Computed values

Ca3CSe (Pm-3m); GGA-PBEsol (remark: doubtful); longitudinal acoustic velocity (polycrystalline average) 5.905 km/s; polycrystalline transverse sound velocity 3.686 km/s; elastic Debye temperature θ_D 422.7 K
rock-salt HgS (Fm-3m); MACE-MPA-0 (machine-learned potential); longitudinal acoustic velocity (polycrystalline average) 3.296 km/s; polycrystalline transverse sound velocity 1.514 km/s; elastic Debye temperature θ_D 181.6 K; vs experimental value: HgS (cinnabar, P3121): longitudinal speed of sound = 2.4 km/s, transverse speed of sound = 1.27 km/s; HgS (phase not stated): Debye temperature = 152 K (calorimetric, extrapolated to 0 K)
MnNi (P4/mmm), cell parameters taken from IrMn; GGA-PBE; longitudinal acoustic velocity (polycrystalline average) 5.012 km/s; polycrystalline transverse sound velocity 2.689 km/s; elastic Debye temperature θ_D 380.9 K; vs experimental value: unstrained MnNi (L1_0, P4/mmm): Debye temperature = 422 K (calorimetric, low-temperature specific heat)
In3Y (Pm-3m), cell parameters taken from YTl3; MACE-MPA-0 (machine-learned potential); longitudinal acoustic velocity (polycrystalline average) 3.011 km/s; polycrystalline transverse sound velocity 1.828 km/s; elastic Debye temperature θ_D 199.8 K
rock-salt SnTe (Fm-3m); TPSS; longitudinal acoustic velocity (polycrystalline average) 3.554 km/s; polycrystalline transverse sound velocity 2.102 km/s; elastic Debye temperature θ_D 217.1 K; vs experimental value: longitudinal speed of sound = 3.23 km/s (298 K), transverse speed of sound = 1838 m/s, Debye temperature = 170.5 K (NaCl type, 4.5e+20 carriers per cm³, from elastic constants)
Al2Sr (Fd-3m), cell parameters taken from BaAl2; PET-OMat-S (machine-learned potential); longitudinal acoustic velocity (polycrystalline average) 4.922 km/s; polycrystalline transverse sound velocity 3.252 km/s; elastic Debye temperature θ_D 357.9 K
Ru2NbTi (Fm-3m); PET-MAD-S 1.6 (machine-learned potential); longitudinal acoustic velocity (polycrystalline average) 5.566 km/s; polycrystalline transverse sound velocity 3.090 km/s; elastic Debye temperature θ_D 412.2 K
NaCl-type SnS; GGA-PBE; longitudinal acoustic velocity (polycrystalline average) 4.433 km/s; polycrystalline transverse sound velocity 2.557 km/s; elastic Debye temperature θ_D 287.4 K; vs experimental value: SnS (Pnma): longitudinal speed of sound = 3715 m/s (ultrasonic pulse echo), transverse speed of sound = 1701 m/s (ultrasonic pulse echo), Debye temperature = 190 K (effective lattice temperature seen by Sn, high-temperature region, 119Sn Mössbauer recoil-free fraction)
L12 LaPd3 (Pm-3m); PET-MAD-S 1.6 (machine-learned potential); longitudinal acoustic velocity (polycrystalline average) 3.989 km/s; polycrystalline transverse sound velocity 2.062 km/s; elastic Debye temperature θ_D 259.9 K
ReWV2 (Fm-3m); PET-OMat-S (machine-learned potential); longitudinal acoustic velocity (polycrystalline average) 5.356 km/s; polycrystalline transverse sound velocity 2.696 km/s; elastic Debye temperature θ_D 370.7 K
GaSb (F-43m), on the lattice of InSb; r2SCAN meta-GGA; longitudinal acoustic velocity (polycrystalline average) 3.288 km/s; polycrystalline transverse sound velocity 2.307 km/s; elastic Debye temperature θ_D 227.4 K; vs experimental value: unstrained GaSb (sphalerite, F-43m): Debye temperature = 270 K (at 80 K)
CoCdO2 (P-4m2); GGA-PBEsol (remark: not the ground state); longitudinal acoustic velocity (polycrystalline average) 4.844 km/s; polycrystalline transverse sound velocity 1.622 km/s; elastic Debye temperature θ_D 231.1 K
face-centered cubic Au; PET-MAD-S 1.6 (machine-learned potential); longitudinal acoustic velocity (polycrystalline average) 2.833 km/s; polycrystalline transverse sound velocity 1.097 km/s; elastic Debye temperature θ_D 141.7 K; vs experimental value: longitudinal speed of sound = 3240 m/s (293 K, hard-drawn), transverse speed of sound = 1.2 km/s (polycrystal, 295 K), Debye temperature = 165 K (fcc, 0 K, calorimetric)
cubic TiC; SevenNet-0 (machine-learned potential); longitudinal acoustic velocity (polycrystalline average) 9.969 km/s; polycrystalline transverse sound velocity 5.729 km/s; elastic Debye temperature θ_D 873.9 K; vs experimental value: longitudinal speed of sound = 10.03 km/s (298 K), transverse speed of sound = 6.1 km/s (ceramic, 96% dense, pulse-echo ultrasonic), Debye temperature = 860 K (calorimetric)
rock-salt CdS; WC; longitudinal acoustic velocity (polycrystalline average) 4.801 km/s; polycrystalline transverse sound velocity 2.506 km/s; elastic Debye temperature θ_D 309.4 K; vs experimental value: CdS (hexagonal, class 6mm, P63mc): transverse speed of sound = 1800 m/s (piezoelectrically stiffened shear mode v4D); CdS (hexagonal, point group 6mm, P63mc): longitudinal speed of sound = 4500 m/s, or 4.5 km/s (single crystal, extensional mode); CdS (wurtzite, P63mc): Debye temperature = 219 K (0 K)
Rh (Fd-3m); r2SCAN meta-GGA (remark: doubtful); longitudinal acoustic velocity (polycrystalline average) 5.152 km/s; polycrystalline transverse sound velocity 2.306 km/s; elastic Debye temperature θ_D 314.6 K; vs experimental value: Rh (Fm-3m): transverse speed of sound = 3.64 km/s (polycrystal), Debye temperature = 480 K (low-temperature value); Rh (fcc, Fm-3m): longitudinal speed of sound = 6190 m/s (293 K)